Simulation summary

According to DFT (PBEsol), ordered AgBTe<sub>0.5</sub>SSe<sub>0.5</sub> (space group C2) (+3.6% (001) biaxial strain, out-of-plane dimension fixed) has a lowest ω<sub>opt</sub>(Γ) (< 0 if imaginary) of 29.78 1/cm, an average electronic part of the relative permittivity of 9.661 and a long-wavelength index of refraction (isotropic average) of 3.108. According to r2SCAN meta-GGA, intermetallic TiRu<sub>4</sub>Pt (space group F-43m) has a ρ of 12.02 g/cm^3, a mean nearest-neighbour distance of 2.639 Å, a lattice parameter a of 7.099 Å and a mean distance d<sub>avg</sub> of the 6 nearest atoms from the Ru site of 2.510 Å. At the rev-vdW-DF2 level, BaInSb (barium indium antimonide) (space group Cmc2<sub>1</sub>) shows an atomic volume of 38.7 A^3/atom. According to HSE06 hybrid DFT, BeZn<sub>3</sub>TeS<sub>3</sub> (space group R3m) has an atomic volume of 20.5 A^3/atom. According to MACE-MPA-0 (machine-learned potential), BaMn<sub>2</sub>Sb<sub>2</sub> (barium manganese antimonide) (space group I4/mmm) (uniaxial [100] strain of +3%, laterally clamped) (remark: not the ground state) has a lowest ω<sub>opt</sub>(Γ) (< 0 if imaginary) of 46.25 1/cm. According to DFT (PBEsol), intermetallic YSc<sub>3</sub>Ag<sub>6</sub> (space group Amm2) has a DOS within ~0.4 eV of E<sub>F</sub> of 0.699 states/eV per atom, a max. Γ phonon freq. (computed cell) of 216.7 1/cm and an alloy formation enthalpy from the I4/mmm parent compounds Sc<sub>2</sub>Ag<sub>3</sub> and Y<sub>2</sub>Ag<sub>3</sub> of 11.28 meV/atom. At the MACE-MPA-0 (machine-learned potential) level, TiZrSb (titanium zirconium antimonide) (space group I4mm) shows a Voigt–Reuss–Hill shear modulus of 63.41 GPa, a modulus of elasticity (Hill average) of 162.1 GPa, a C<sub>11</sub> of 178.6 GPa, a C<sub>12</sub> of 105.2 GPa, a C<sub>13</sub> of 78.61 GPa and a C<sub>33</sub> of 214.4 GPa. According to DFT-LDA, PbZnSe2 (space group R3m) has an enthalpy of formation of -0.48 eV per atom. According to HSE06 hybrid DFT, In<sub>5</sub>AlP<sub>4</sub>As<sub>2</sub> (space group P3m1) (+2.4% (0001) biaxial strain) (remark: without LO-TO splitting) has a highest phonon wavenumber at q = 0 (without LO–TO splitting) of 424 1/cm. According to r2SCAN meta-GGA, SrCaMgPBi (space group Cmc2<sub>1</sub>) has a conduction-band effective mass of 0.34 m₀. At the rev-vdW-DF2 level, AlSi<sub>2</sub>HS (space group P3m1) shows a bulk elastic modulus of 32 GPa. According to DFT (PBEsol), BaGaAlTe<sub>4</sub> (barium gallium aluminum telluride) (space group P4/nbm) has an enthalpy of formation of -0.82 eV per atom. At the HSE06 hybrid DFT level, BaZnOSe (space group P3m1) shows an atomic volume of 23.1 A^3/atom. At the r2SCAN meta-GGA level, Ta2Ru2CN (space group Pm) shows an atomic volume of 12.6 A^3/atom. At the SCAN+rVV10 level, Cs<sub>3</sub>Au<sub>3</sub>P<sub>2</sub> (cesium gold phosphide) (space group R-3m) (+1.5% axial strain in the [11-20] direction) shows a calculated band gap of 1.22 eV. According to Stillinger-Weber (force field), Cd2Zn2SeTe3 (space group P-4m2) has a Voigt–Reuss–Hill shear modulus of 22.83 GPa, a modulus of elasticity (Hill average) of 59.76 GPa, a C<sub>11</sub> of 80.18 GPa, a C<sub>12</sub> of 32.24 GPa, a C<sub>13</sub> of 41.70 GPa and a C<sub>33</sub> of 77.61 GPa. According to HISS+SOC, Mo2ReSSe5 (space group Cm) (-0.8% biaxial strain in the (001) plane) has a DOS within ~0.2 eV of E<sub>F</sub> of 0.376 states/eV per atom. According to r2SCAN meta-GGA, MgNbPt2 (space group P4/mmm) has an enthalpy of formation of -0.81 eV per atom. According to PET-MAD-S 1.6 (machine-learned potential), Y2AlSi2 (space group Immm) has an enthalpy of formation of -0.79 eV per atom. At the r2SCAN meta-GGA level, CaAuAs (calcium gold arsenide) (space group P-6m2) (+1.5% axial strain in the [1-100] direction) shows a calculated band gap of 0.00 eV. According to optB86b-vdW, intermetallic MnVCo<sub>6</sub>Ga<sub>4</sub> (space group C2/m) has a DOS within ~0.4 eV of E<sub>F</sub> of 0.654 states/eV per atom, a degree of spin polarisation around E<sub>F</sub> of 29.06 % and a highest spin moment of any atom of 2.899 μ_B. According to r2SCAN meta-GGA, PbGe2 (space group P-3m1) (remark: without LO-TO splitting) has a highest phonon wavenumber at q = 0 (without LO–TO splitting) of 251 1/cm. According to DFT (PBEsol), MgPb<sub>3</sub>Sn<sub>2</sub>Se<sub>6</sub> (magnesium lead tin selenide) (space group P3m1) (under +3.6% shear between [11-20] and [1-100]) has a strain energy of 3.085 meV/atom and a shearing stress (τ) of 1.040 GPa. As measured, unstrained BaBiO3 (monoclinic distorted perovskite, C2/m) has a highest zone-centre phonon of 570 cm⁻¹ (Raman scattering). At the DFT (PBEsol) level, rhombohedral barium bismuth oxide (space group R-3) (+2.25% (11-20) biaxial strain) (remark: doubtful: the cells may differ in a second way, such as a distortion that only some of them made, so their differences needn't come from the stated change; without LO-TO splitting) shows a highest phonon wavenumber at q = 0 (without LO–TO splitting) of 470 1/cm.